Calculated properties

Calculations on the (11-20) surface of Si2CGe [P3m1] (3.5 Å film) with r²SCAN yield a calculated minimum direct band gap of 0.279 eV.

Calculations on the (001) surface of orthorhombic NaO4Cl [Cmcm] (7.1 Å film) with GGA-PBEsol yield a calculated minimum direct band gap of 5.981 eV.

Calculations on a sheet of Ga4TeSe3 [P2/m] (2 layers) with GLLB-SC yield a calculated minimum direct band gap of 2.260 eV.

Calculations on MgSn3O4 [I4mm] with PBE0@PBE yield a calculated minimum direct band gap of 3.210 eV.

Calculations on an isolated sheet of GaIn3Se4 [Cm] (layer count 1) with r²SCAN+D3(BJ) yield a calculated minimum direct band gap of 2.089 eV.

With PBE+D3, we obtain for HgCd2SSe2 [Imm2] a calculated minimum direct band gap of 0.196 eV.

With HSE06@PBE, we obtain for a thin film exposing the (11-20) face of BiKS2 (~10 Å thick, outermost K replaced by Na) a calculated minimum direct band gap of 1.732 eV.

With PBE0@PBE, we obtain for a CdTe(110) slab (11.7 Å thick film) a calculated minimum direct band gap of 2.572 eV. In experiments on bulk CdTe (zincblende, F-43m), the band gap is 1.56 eV (300 K).

Calculations on ZnSn5O6 [Pmm2] with LDA yield a calculated minimum direct band gap of 1.391 eV.

With HSE06@PBE, we obtain for anti-K2NiF4-type Sr4Sb2O a calculated minimum direct band gap of 1.749 eV.

With LDA (VWN), we obtain for a SrBaF4(11-20) slab [R-3m] (6.4 Å thick film) a calculated minimum direct band gap of 5.430 eV.

Calculations on a SnSiO4(010) slab [Cmmm] (12.8 Å thick film) with PW91 yield a calculated minimum direct band gap of 1.657 eV.

Calculations on GaLiO2 [P4/mmm] with HSE06@PBE yield a calculated minimum direct band gap of 2.393 eV. As measured, GaLiO2 (orthorhombic, Pna21) has a band gap of 5.6 eV.

Calculations on GaSb with HSE yield a calculated minimum direct band gap of 0.466 eV. In experiments on it, the band gap is 0.72 eV (zinc blende, 300 K, optical absorption).

With LDA, we obtain for rutile-type ZrO2 a calculated minimum direct band gap of 3.583 eV. Measurements on ZrO2 (monoclinic, P21/c) find a smallest direct gap of 5.3 eV (electron energy loss spectroscopy).

Calculations on MoWSe4 [Pmmn] with HSE yield a calculated minimum direct band gap of 1.613 eV. In experiments on MoWSe4 (alloy, P63/mmc), the smallest direct gap is 1.6 eV (80 K, reflectance).

Calculations on CdAs [Pbca] with HSE yield a calculated minimum direct band gap of 1.140 eV.

Calculations on an isolated sheet of ZnSn3O4 [I4mm] (layer count 1) with PBE0@PBE yield a calculated minimum direct band gap of 4.242 eV.

With HSE06@PBE, we obtain for a thin film exposing the (001) face of Na3PS4 (thickness t ≈ 14 Å (ordered-cell indices)) a calculated minimum direct band gap of 3.563 eV.

With HSE06@PBE, we obtain for a ZnMgO2(11-20) slab [P-6m2] (7.0 Å thick film) a calculated minimum direct band gap of 3.891 eV. In the lab, ZnMgO2 (alloy, P63mc) shows a band gap of 4.5 eV (film).

With PBE+D3(BJ), we obtain for an isolated sheet of InS [P6_3/mmc] (layer count 1) a calculated minimum direct band gap of 1.948 eV. Experimentally, bulk InS (β, orthorhombic) has a smallest direct gap of 2.58 eV.

Calculations on a BiSeI(010) slab [Pnma] (8.4 Å thick film) with HSE yield a calculated minimum direct band gap of 2.485 eV. Experiment gives BiSeI (Pnma) a smallest direct gap of 1.39 eV (film, room-temperature photoluminescence peak).

With HSE06@PBE, we obtain for a GaTlTe2(100) slab [I4/mcm] (12.5 Å thick film) a calculated minimum direct band gap of 1.144 eV.

With HSE, we obtain for a rock salt CsCl(110) slab [Fm-3m] (12.2 Å thick film) a calculated minimum direct band gap of 5.370 eV. Experiment gives bulk CsCl (Pm-3m) a band gap of 8.3 eV.